Task: estimate the PET-OMat-S (machine-learned potential) result for SrAg2Te2 [P-3m1, No. 164] (remark: doubtful: the cell is unstable against strain in DFT).
Answer: elastic constant C11 64.60 GPa, elastic constant C12 33.67 GPa, elastic constant C13 28.22 GPa, elastic constant C33 62.38 GPa and elastic constant C44 -9.68 GPa

Q: What does DFT (r2SCAN) give for GaAlB2N4 [Cm, No. 8]?
A: The volume is 8 Å³/atom.

Task: estimate the DFT (PBEsol) result for V3Mo5 [P4/mmm, No. 123].
Answer: density of states within about 0.2 eV of the Fermi level 0.564 states/eV per atom, shear modulus (Hill average) 96.41 GPa, Young's modulus (Hill average) 256.5 GPa, elastic constant C11 446.8 GPa, elastic constant C12 152.4 GPa and elastic constant C13 155.8 GPa

Task: estimate the hybrid DFT (HSE06) result for Mg5S2Se2Te [R3m, No. 160].
Answer: calculated smallest direct gap 2.262 eV and hole mass (harmonic mean over directions) 0.481 m_e

Task: estimate the DFT (PBEsol) result for CaGeN [P4/nmm, No. 129].
Answer: phonon-limited resistivity at 300 K 18 μΩ cm

Task: estimate the hybrid DFT (HSE06) result for LiCuSe [F-43m, No. 216].
Answer: volume 17 Å³/atom

Q: What does DFT (PBEsol) give for GaAlO2 [R-3m]?
A: The lowest optical phonon at the zone centre (negative if imaginary) is 108.3 cm⁻¹.

Task: estimate the DFT (LDA) result for Li2TlAsS4 [I-42m, No. 121].
Answer: volume 21 Å³/atom

Task: estimate the BEEF-vdW result for Sc2TiN3 [Immm].
Answer: formation energy -1.8 eV/atom

Task: estimate the DFT (PBEsol) result for Zr3Mg [Pmmm, No. 47] (with the lattice vectors of Zr3Zn).
Answer: lowest optical phonon at the zone centre (negative if imaginary) 117.0 cm⁻¹, electron-phonon coupling constant λ 1.019 and electrons' mean free path at 300 K 2.888 nm

Q: What does evGW0@r2SCAN give for CsRb3Tl2In2Te4 [Pm]?
A: The calculated band gap is 1.9 eV.

Task: estimate the DFT (r2SCAN) result for Pd2Co5NiGe4 [Fmm2, No. 42] (remark: doubtful).
Answer: lowest optical phonon at the zone centre (negative if imaginary) 68.43 cm⁻¹

Task: estimate the optPBE-vdW result for Mg2NiZn [Fm-3m, No. 225].
Answer: density of states within about 0.2 eV of the Fermi level 0.398 states/eV per atom and mean Fermi velocity 8.420 10⁵ m/s

Q: What does r2SCAN+D3(BJ) give for Hg2SSe [P-4m2, No. 115]?
A: The volume is 27 Å³/atom.

Q: What does DFT (r2SCAN) give for Ca2LaAgF8 [I4/mmm, No. 139] (remark: doubtful)?
A: The hole mass (harmonic mean over directions) is 7.567 m_e.

Q: What does DFT (PBEsol) give for InGa2P3 [Cmc21, No. 36] (+2.4% equibiaxial strain in (100))?
A: The calculated band gap is 0.8 eV.

Task: estimate the hybrid DFT (HSE06) result for Hf2TaNbC4 [Cmmm, No. 65] (remark: doubtful: it includes the strain energy of another functional's geometry).
Answer: formation energy -0.9 eV/atom

Task: estimate the DFT (r2SCAN) result for Cd2Mg2SSe3 [P3m1] (remark: without LO-TO splitting).
Answer: highest zone-center phonon frequency 356 cm-1

Q: What does DFT (PBEsol) give for NaRbBi2O4 [C2]?
A: The formation energy is -1.3 eV/atom.

Task: estimate the DFT (r2SCAN) result for Ni2AgSb [Fm-3m, No. 225].
Answer: density 9.955 g/cm³, mean distance to the nearest neighbour 2.659 Å, lattice constant a 6.141 Å and mean distance from the Ag site to its 8 nearest neighbours 2.659 Å

Q: What does PET-MAD-S 1.6+D3(BJ) (machine-learned potential) give for MgBr2 (magnesium dibromide) [R-3m, No. 166]?
A: The formation energy is -1.9 eV/atom.
Experimentally, MgBr2 (P-3m1) has a formation enthalpy of -524.2 kJ/mol, or -1.811 eV/atom (powder, 298 K, solution calorimetry).

Task: estimate the DFT (r2SCAN) result for BaHgO2 [P63/mmc, No. 194].
Answer: lowest optical phonon at the zone centre (negative if imaginary) 17.49 cm⁻¹, mean lattice thermal conductivity at 300 K 6.575 W/(m K), lattice thermal conductivity across the c axis at 300 K 5.367 W/(m K), lattice thermal conductivity along the c axis at 300 K 8.990 W/(m K) and mean lattice thermal conductivity at 300 K with a single isotope of each element 6.612 W/(m K)

Task: estimate the TPSS result for LiZnSn [F-43m, No. 216].
Answer: formation energy 0.0 eV/atom

Task: estimate the HISS result for Ta3Nb5Pt2 [Amm2] (+3.6% shear strain between [010] and [100]).
Answer: calculated band gap 0.0 eV

Q: What does HSEsol give for Sr2Cr3As2O2 [I-4m2, No. 119] (-2% equibiaxial strain in (001))?
A: The net magnetic moment is 0.4 μB/atom.

Task: estimate the hybrid DFT (HSE06) result for LaAuGa6 [P4/mmm, No. 123] (-2% equibiaxial strain in (100)) (remark: doubtful).
Answer: energy relative to the unstrained cell 7.314 meV/atom

Task: estimate the DFT (PBEsol) result for Ti2GaN [R-3m, No. 166].
Answer: phonon-limited resistivity at 300 K 22 μΩ cm

Q: What does DFT (LDA) give for WRu [Pmma, No. 51]?
A: The density of states within about 0.2 eV of the Fermi level is 1.058 states/eV per atom and the mean Fermi velocity is 3.780 10⁵ m/s.

Task: estimate the PET-OMat-S (machine-learned potential) result for Cu2AuIn [P4/mmm, No. 123].
Answer: formation energy -0.1 eV/atom

Q: What does hybrid DFT (HSE06) give for Tl2AsBi [I-42d, No. 122]?
A: The calculated band gap is 0.0 eV.

Q: What does BEEF-vdW give for Ca2AgAs [Fm-3m, No. 225]?
A: The volume is 25 Å³/atom.

Q: What does DFT (r2SCAN) give for Mo2IrNi [P4/mmm, No. 123] (remark: without LO-TO splitting)?
A: The highest zone-center phonon frequency is 221 cm-1.